Within DFT (PBEsol), Ba1 Cu2 Se2 in I4/mmm is found to have a GH of 24.74 GPa, an aggregate Young's modulus Y (VRH) of 65.92 GPa, an elastic tensor component C11 of 121.8 GPa, an elastic tensor component C12 of 26.54 GPa and an elastic tensor component C13 of 47.26 GPa.
Within SevenNet-0 (machine-learned potential), Au1 Ge1 In1 Pd1 in P3m1 (remark: doubtful: it relaxed to a cell whose proportions differ from the given one's by over 8%) is found to have a GH of 9.85 GPa, an aggregate Young's modulus Y (VRH) of 28.53 GPa, an elastic tensor component C11 of 94.31 GPa, an elastic tensor component C12 of 85.17 GPa, an elastic tensor component C13 of 82.84 GPa and an elastic tensor component C33 of 140.7 GPa.
In the lab, NaI (Fm-3m) shows a shear modulus of 8.59 GPa, a Young's modulus of 22 GPa, a C11 of 29.31 GPa (single crystal, 293 K, ultrasonic), a C12 of 8.8 GPa (295 K) and a C44 of 7.36 GPa (cubic, single crystal, 298 K). NaCl-type sodium iodide was studied in DFT (PBEsol), where its GH equals 9.15 GPa, its aggregate Young's modulus Y (VRH) equals 23.30 GPa, its elastic tensor component C11 equals 36.18 GPa, its elastic tensor component C12 equals 7.58 GPa and its elastic tensor component C44 equals 6.74 GPa.
In the lab, Li (Im-3m) shows a shear modulus of 4.3 GPa (bcc), a Young's modulus of 10.7 GPa (298 K, Hill average of elastic constants measured by nanoindentation), a C11 of 13.42 GPa (bcc, single crystal, 298 K), a C12 of 11.4 GPa (single crystal, 298 K, adiabatic) and a C44 of 8.78 GPa (bcc, single crystal, 298 K). bcc elemental lithium was studied in PET-OMAD-S (machine-learned potential), where its GH equals 3.24 GPa, its aggregate Young's modulus Y (VRH) equals 9.00 GPa, its elastic tensor component C11 equals 13.54 GPa, its elastic tensor component C12 equals 13.12 GPa, its elastic tensor component C44 equals 9.83 GPa and its highest Γ-point phonon frequency of the simulation cell equals 320.3 cm-1.
B2 IrAl was studied in PET-OMAD-S (machine-learned potential), where its GH equals 113.7 GPa, its aggregate Young's modulus Y (VRH) equals 292.3 GPa, its elastic tensor component C11 equals 349.7 GPa, its elastic tensor component C12 equals 165.8 GPa, its elastic tensor component C44 equals 131.0 GPa and its ν_VRH equals 0.285.
Cu2 Ir1 Ta1 in P4/mmm was studied in PET-OMAD-S (machine-learned potential), where its GH equals 70.63 GPa, its aggregate Young's modulus Y (VRH) equals 192.2 GPa, its elastic tensor component C11 equals 332.6 GPa, its elastic tensor component C12 equals 250.3 GPa, its elastic tensor component C13 equals 159.8 GPa and its elastic tensor component C33 equals 290.9 GPa.
When BaFBr (P4/nmm) is measured, the C11 is 71.3 GPa (sound velocities), the C12 is 25 GPa (sound velocities) and the C13 is 34.3 GPa (sound velocities). Within DFT (PBEsol), PbFCl-type BaFBr is found to have a GH of 19.24 GPa, an aggregate Young's modulus Y (VRH) of 50.29 GPa, an elastic tensor component C11 of 70.88 GPa, an elastic tensor component C12 of 27.14 GPa and an elastic tensor component C13 of 34.82 GPa.
YLuV2O8 in I-4m2 was studied in DFT-LDA, where its GH equals 56.65 GPa, its aggregate Young's modulus Y (VRH) equals 151.6 GPa, its highest Γ-point phonon frequency of the simulation cell equals 908.8 cm-1, its mixing energy relative to LuVO4 and YVO4 in the I41/amd structure equals 1.337 meV per atom, its ν_VRH equals 0.338 and its longitudinal sound velocity vl (polycrystalline) equals 6.484 km s⁻¹.
When Mg2Si (Fm-3m) is measured, the shear modulus is 47.6 GPa (single crystal, isotropic average of measured single-crystal elastic constants), the Young's modulus is 120 GPa (antifluorite), the C11 is 121 GPa, the C12 is 22 GPa, the C44 is 46.4 GPa (sound velocities) and the Poisson's ratio is 0.18. Mg2Si in Fm-3m was studied in DFT (PBEsol), where its GH equals 46.86 GPa, its aggregate Young's modulus Y (VRH) equals 110.2 GPa, its elastic tensor component C11 equals 119.7 GPa, its elastic tensor component C12 equals 24.96 GPa, its elastic tensor component C44 equals 46.51 GPa and its ν_VRH equals 0.175.
PtS in P42/mmc was studied in DFT (PBEsol), where its GH equals 33.90 GPa, its aggregate Young's modulus Y (VRH) equals 94.56 GPa, its elastic tensor component C11 equals 212.0 GPa, its elastic tensor component C12 equals 66.06 GPa and its elastic tensor component C13 equals 139.8 GPa.
In experiments on KMgF3 (Pm-3m), the shear modulus is 48.75 GPa (cubic perovskite, 293 K, Hill average of single-crystal elastic constants, ultrasonic pulse), the C11 is 138.5 GPa (298 K, ultrasonic pulse superposition), the C12 is 44.1 GPa (298 K, ultrasonic pulse superposition) and the C44 is 49.83 GPa. perovskite potassium trifluoromagnesate was studied in PET-OMAD-S (machine-learned potential), where its GH equals 45.97 GPa, its aggregate Young's modulus Y (VRH) equals 113.7 GPa, its elastic tensor component C11 equals 137.5 GPa, its elastic tensor component C12 equals 39.28 GPa, its elastic tensor component C44 equals 44.00 GPa and its highest Γ-point phonon frequency of the simulation cell equals 496.7 cm-1.
Experimentally, KTaO3 (Pm-3m) at ambient pressure has a shear modulus of 124 GPa, a Young's modulus of 316 GPa and a C44 of 107.1 GPa. Experimentally, KTaO3 (cubic perovskite, Pm-3m) at ambient pressure has a C11 of 434.4 GPa (single crystal, Brillouin scattering). Experimentally, KTaO3 (cubic, Pm-3m) at ambient pressure has a C12 of 103 GPa (single crystal, 298 K). Within DFT (PBEsol), potassium metatantalate in Pm-3m (at 2 GPa) is found to have a GH of 131.6 GPa, an aggregate Young's modulus Y (VRH) of 327.4 GPa, an elastic tensor component C11 of 474.6 GPa, an elastic tensor component C12 of 81.94 GPa and an elastic tensor component C44 of 100.2 GPa.